First-principles data

We ran PET-OMAD-S (machine-learned potential) on TiAuLaO4 (P4/nmm) (at 9 GPa) and found that its volume per atom is 12.4 Å3/atom.
We ran DFT (PBEsol) on MoWS6 (P4mm) and found that its volume per atom is 28.9 Å3/atom.
We ran HSE06+D3(BJ) on C5H5BrClN (Pca21) (at 1.5 GPa) and found that its volume per atom is 11.4 Å3/atom. In the lab, C5H5BrClN (Pca21) at ambient pressure shows a volume of 12.89 Å³/atom (297 K, diffraction).
When Cd2Mg2CsAs3 (Pmmm) is calculated with SevenNet-l3i5 (machine-learned potential), the volume per atom is 28.4 Å3/atom.
We ran PET-MAD-S 1.6 (machine-learned potential) on VAuSe2 (R-3m) (at 15 GPa) and found that its volume per atom is 17.0 Å3/atom.
We ran DFT (r2SCAN) on HgHfS2 (R-3m) and found that its volume per atom is 25.7 Å3/atom.
We ran DFT (r2SCAN) on IrTiSi (Pnma) and found that its volume per atom is 14.5 Å3/atom.
When Li3Cu7 (C2/m) is calculated with DFT (r2SCAN), the volume per atom is 11.7 Å3/atom.
When zircon-type ytterbium orthoarsenate (-3% uniaxial strain along [001]) is calculated with hybrid DFT (HSE06), the volume per atom is 12.4 Å3/atom. Experimentally, unstrained YbAsO4 (I41/amd) has a volume of 12.64 Å³/atom (293 K, diffraction).
When PtNiNb5Ti (Pmm2) (+1.5% biaxial strain in the (100) plane) is calculated with hybrid DFT (HSE06), the volume per atom is 16.7 Å3/atom.
When Ba2BiTaO6 (C2/m) (+0.75% uniaxial strain along [001]) is calculated with DFT (r2SCAN), the volume per atom is 15.8 Å3/atom.
We ran DFT (PBEsol) on Zn3Pd5 (Cmmm) and found that its volume per atom is 14.0 Å3/atom.
When TaHf2TiSi4 (Pmmm) (-0.75% uniaxial strain along [100]) is calculated with DFT (PBEsol), the volume per atom is 15.8 Å3/atom.
When Fe2P (diiron phosphide) (I4/mcm) is calculated with SCAN+rVV10, the volume per atom is 10.8 Å3/atom. As measured, Fe2P (P-62m) has a volume of 11.46 Å³/atom (diffraction).
When Co2CrV5Mo4 (C2/m) is calculated with DFT (PBEsol), the volume per atom is 13.1 Å3/atom.
When VHf2TiO8 (C222) (-1% biaxial strain in the (100) plane) is calculated with DFT (PBEsol), the volume per atom is 12.3 Å3/atom.
When TaVSiC3 (P3m1) is calculated with PET-MAD-S 1.6 (machine-learned potential), the volume per atom is 12.0 Å3/atom.
We ran SevenNet-l3i5 (machine-learned potential) on AlIn6As6P (R3m) and found that its volume per atom is 28.3 Å3/atom.
We ran hybrid DFT (HSE06) on Ti4C2TeSe (P-6m2) and found that its volume per atom is 13.9 Å3/atom.
When ScHfRuIn (P4mm) is calculated with SCAN, the volume per atom is 18.9 Å3/atom.
When YLaNa2S4 (I-4m2) is calculated with DFT (PBEsol), the volume per atom is 23.2 Å3/atom.
We ran DFT (r2SCAN) on HgAuTa4C2 (P-6m2) and found that its volume per atom is 15.1 Å3/atom.
We ran PET-MAD-S 1.6 (machine-learned potential) on monoclinic disilver carbonate (-0.75% uniaxial strain along [100]) and found that its volume per atom is 12.5 Å3/atom. Measurements on unstrained Ag2CO3 (P21/m) find a volume of 12.57 Å³/atom (diffraction).
When Cu2Te (dicopper telluride) (P4/nmm) is calculated with vdW-DF3-opt2, the volume per atom is 17.1 Å3/atom.